zinc-blende beryllium telluride by PBEsol => formation enthalpy -0.35 eV/atom
monoclinic LiN₃ (lithium azide) (C2/m, no. 12) by HSEsol => formation enthalpy -0.12 eV/atom [lab value: formation enthalpy 10.8 kJ/mol (298 K)]
LiFePO4 (Pnma) by PBE0 (remark: in its own antiferromagnetic order) => total magnetic moment per atom 0.00 μ_B/atom [lab value: saturation moment per atom 0.6286 μB (orthorhombic olivine, single crystal, in a saturating field, 5 K, pulsed-field magnetization)]
tetragonal Ca₁₂Al₁₄O₃₃ (C12A7) (I-4, no. 82) by vdW-DF-cx => computed energy gap 2.01 eV [lab value: Ca12Al14O33 (C12A7, I-43d): band gap 7.0 eV]
BaB6 (Pm-3m) by SCAN => formation enthalpy -0.48 eV/atom [lab value: formation enthalpy -79.6 kcal/mol, or -0.493 eV/atom (298 K)]
orthorhombic Cd₄P₂I₃ (Pbca, no. 61) by LAK => volume 31.2 Å3/atom [lab value: volume 28.83 Å³/atom (diffraction)]
chalcopyrite cadmium silicon arsenide (I-42d, no. 122) by LAK => computed smallest direct gap 1.17 eV [lab value: band gap 1.6 eV]
triclinic ZnMoO₄ (zinc molybdate) (P-1, no. 2) by revPBE+D3 (remark: D3 may have made this false; of the electrons alone, at long wavelengths) => optical refractive index 1.93, birefringence 0.0661
C15 ZrZn2 (Fd-3m) by PBE0 => a 7.394 Å [lab value: a = 7.381 Å (MgCu2 type)]
L12 Ni₃Fe by r²SCAN+D4 => formation enthalpy -0.13 eV/atom
tetragonal CeRu₂Si₂ (cerium ruthenium silicide) (I4/mmm, no. 139) by vdW-DF-cx => bulk modulus 161 GPa
hexagonal tungsten carbide (P-6m2, no. 187) by MACE-MPA-0 (a learned potential that was trained on PBE), at its own relaxed structure and not DFT's => volume 10.2 Å3/atom [lab value: volume 10.38 Å³/atom (diffraction)]
Li2GeO3 (Cmc21), on the r2SCAN structure by r²SCAN with independent particles and HSE06's gap, at 589 nm => optical refractive index 1.69, birefringence 0.0289 [lab value: refractive index 1.73 (orthorhombic, at 589 nm, single value)]
demicheleite-(I) (bismuth sulfoiodide) (Pnma, no. 62) by HSEsol => a 8.499 Å, b 4.124 Å, c-axis lattice parameter 10.382 Å [lab value: a = 8.46, b = 4.14, c = 10.15 Å (diffraction, on the paper's own axes)]
filled skutterudite Fe₄CeP₁₂ by PBE0 => formation enthalpy -0.47 eV/atom
cubic Tb₃Fe₅O₁₂ (terbium iron garnet) (Ia-3d, no. 230) by optB88-vdW => formation enthalpy -2.43 eV/atom
monoclinic Mo₂S₃ (molybdenum sesquisulfide) (P2₁/m, no. 11) by optB86b-vdW => volume 16.4 Å3/atom [lab value: volume 16.48 Å³/atom (diffraction)]
mullite-type PbAlO₄B by revTPSS => volume 11.6 Å3/atom [lab value: volume 11.33 Å³/atom (diffraction)]
sulvanite (VCu₃S₄), using the r²SCAN-relaxed structure by r²SCAN with independent particles and HSE06's gap, where absorption reaches 1 per μm (remark: by direct transitions alone, 0.51 eV above the indirect gap) => computed E_g,opt 2.55 eV [lab value: band gap 1.3 eV (infrared absorption edge)]
HgIn2Se4 (I-4), on the r2SCAN+rVV10 structure by G0W0@r²SCAN => computed smallest direct gap 1.64 eV [lab value: band gap 1.58 eV (experimental column of Table 2)]
galenobismutite (Bi₂PbS₄) by optB88-vdW => volume 25.5 Å3/atom [lab value: volume 24.86 Å³/atom (diffraction)]
sulvanite copper niobium sulfide (P-43m, no. 215) by r²SCAN => a 5.485 Å [lab value: a = 5.501 Å (powder XRD)]
rhombohedral RbBO₂ (rubidium metaborate) (R-3c, no. 167) by rev-vdW-DF2 => volume 16.0 Å3/atom [lab value: volume 16.12 Å³/atom (293 K, diffraction)]
hexagonal Ni₂Mo₃O₈ (nickel molybdenum oxide) (P6₃mc, no. 186) by LDA => local spin moment on Ni 1.22 μB [lab value: ordered moment 1.1 μB (hexagonal, polar honeycomb M2Mo3O8 type, single crystal, for Ni, 2 K, single-crystal neutron diffraction)]